HSEsol gives trigonal ZrSn2Se6 (space group P-31c, no. 163) (on the lattice of ZrSn2S6) a calculated bandgap energy of 0.57 eV.
GGA-PBEsol gives Cd2SnPbPAs3 (space group P1) (+3% biaxial strain in the (001) plane, other dimensions held) an energy difference ΔE with respect to the unstrained lattice of 16.48 meV per atom and a ⟨σ_∥⟩ (tension positive) of 3.065 GPa.
GGA-PBEsol predicts that K2GeI6 (space group I4/m) has a heat of formation of -0.96 eV per atom.
r²SCAN gives Mg4La2PtAg (space group Amm2) a Debye temperature (elastic) of 244.3 K.
r²SCAN gives monoclinic CaSeF6 (space group C2/m, no. 12) a mean atomic volume of 16.7 Å3/atom.
HSE gives tetragonal BaZnPb2 (space group I4/mmm, no. 139) an average DOS within approximately ±0.2 eV of the Fermi level of 0.439 states/eV per atom.
r²SCAN predicts that orthorhombic Pt3NiZn (space group Cmcm, no. 63) (no spin) has an average DOS within approximately ±0.2 eV of the Fermi level of 1.087 states/eV per atom and an E − E(FM start) of 167.8 meV per Ni atom.
HSE06+D3(BJ) predicts that trigonal NbMo3Se6Te2 (space group P3m1, no. 156) (at 2 GPa) has a calculated bandgap energy of 0.00 eV.
MS-PBEl gives trigonal AlGa3AsSb3 (space group P3m1, no. 156) (+2% biaxial strain in the (0001) plane) an average DOS within approximately ±0.2 eV of the Fermi level of 0.039 states/eV per atom.
SOGGA11 gives tetragonal tungstia (WO3) (space group P-42_1m, no. 113) (-1.6% uniaxial strain along [001]) a mean atomic volume of 14.3 Å3/atom. Experimentally, unstrained WO3 (P21/c) has a volume of 13.22 Å³/atom (diffraction).
SG4 predicts that orthorhombic KBa2BiO5 (space group Immm, no. 71) (-0.5% biaxial strain in the (010) plane) has an energy difference ΔE with respect to the unstrained lattice of 0.599 meV per atom and a ⟨σ_∥⟩ (tension positive) of -0.856 GPa.
PET-MAD-S 1.6+D3(BJ) (machine-learned potential) predicts that trigonal MgHgCdS3 (space group P3m1, no. 156) (remark: without LO-TO splitting) has a highest-frequency Γ mode without LO–TO splitting of 388 1/cm.
r²SCAN gives rhombohedral MnNiTe (space group R3m, no. 160) a total magnetic moment per atom of 0.00 μB per atom.
vdW-DF3-opt1 gives hexagonal W2MoSe6 (space group P-6m2, no. 187) (+1.5% biaxial strain in the (0001) plane, other dimensions held) a calculated E_g^dir of 1.201 eV.
MS-PBEl gives hexagonal niobium(II) sulfide (NbS) (space group P6_3/mmc, no. 194) (started as wurtzite) a Fermi velocity averaged over the Fermi surface of 3.681 10⁵ m/s and an energy relative to the NiAs-type phase of 522.0 meV per atom.
MN12-SX gives Ga7AlTeSe7 (space group P3m1) a calculated bandgap energy of 1.47 eV.